Computed values

When ZnMgSbN₃(010) surface [Cmc2₁, No. 36] is calculated with r²SCAN+rVV10, the surface formation energy is 1.1 J/m².
We ran PBEsol on Be₂Pt₃Th [P6/mmm, No. 191] and found that its crystal density is 15.25 g cm⁻³, its energy relative to the most stable decomposition products is -7 meV atom⁻¹ and its density of states at the Fermi energy is 0.46 per eV per atom.
We ran r²SCAN on CrAg₂O₂ [P-3m1, No. 164] and found that its bulk elastic modulus is 141 GPa.
When B20 RuGe [P2₁3, No. 198] is calculated with r²SCAN, the computed E_g (direct) is 0.29 eV. Experimentally, it has a band gap of 0.15 eV (B20 cubic, ceramic, electrical resistivity).